Simulation summary

formula, symmetry, case, functional, remark, result, experiment
AlGa3P4, No. 160, (0001) in-plane biaxial strain of +2.4%, GFN1-xTB (tight binding), -, average volume per atom 23.0 Å³/atom, -
bcc Si, Im-3m, -, DFT-PBEsol, -, average volume per atom 14.3 Å³/atom, Si (Fd-3m): volume 20.02 Å³/atom (diffraction)
Ni3RuSi4, No. 6, "+1% (001) biaxial strain, out-of-plane dimension fixed", DFT (LDA), -, electronic density of states near the Fermi level (within about 0.2 eV) 0.240 states/eV per atom, -
Nb3WNi4Si4, Pm, on the lattice of Nb3WPd4Si4, vdW-DF, -, electronic density of states near the Fermi level (within about 0.4 eV) 0.631 states/eV per atom, -
Rb2HCl, No. 127, -, PET-OMAD-S (machine-learned potential), -, average volume per atom 27.2 Å³/atom, -
BaHfS3, Pm-3m, -, MACE-MPA-0 (machine-learned potential), -, incompressibility 69 GPa, -
2H-SnS2, P-3m1, -, PBE+D3(BJ), -, average volume per atom 22.5 Å³/atom, -
Sn3Ge2C, No. 156, (0001) in-plane biaxial strain of -3.6%, rev-vdW-DF2, -, electronic density of states near the Fermi level (within about 0.2 eV) 0.294 states/eV per atom; strain energy 28.07 meV per atom; average of the two in-plane principal stresses (tension taken as positive) -5.220 GPa, -
FeCrVO6, P42nm, -, DFT (r2SCAN), -, net spin moment 0.33 μB per atom, -
FeI3O9, No. 173, -, DFT-PBE, not the ground state, maximum spin magnetic moment on a single atom 3.971 μ_B, "ordered moment 4.08 μB (for Fe, 1.6 K, neutron powder diffraction)"
HgZnSTe, No. 25, -, DFT-PBEsol, -, average volume per atom 26.4 Å³/atom, -
PbSnNF, -, "sheet, -2.4% biaxial strain in its plane", WC, doubtful: it relaxed to a cell whose proportions differ from the given one's by over 8%, vacuum work function 4.95 eV, -
PbBa2O4, No. 139, in the unit cell of Ba2HfO4, DFT-PBEsol, -, lowest optical-branch frequency at the BZ center (negative for an imaginary mode) 90.66 cm^-1; average ε∞ 5.067, -
Fe3PtCo3W, No. 115, -, MACE-MPA-0 (machine-learned potential), -, formation energy -0.01 eV per atom, -
Ru2Ni, P4/nmm, "+2% biaxial strain in the (100) plane, other dimensions held", DFT (r2SCAN), -, mean nearest-neighbor separation 2.595 angstrom; minimum first-shell coordination distance d_min of Ni 2.526 angstrom; longest Ni bond length in the first coordination shell 2.703 angstrom, -
In3Sc4YN8, No. 6, (001) in-plane biaxial strain of +2%, MACE-MPA-0 (machine-learned potential), -, strain energy 11.32 meV per atom; average of the two in-plane principal stresses (tension taken as positive) 7.017 GPa, -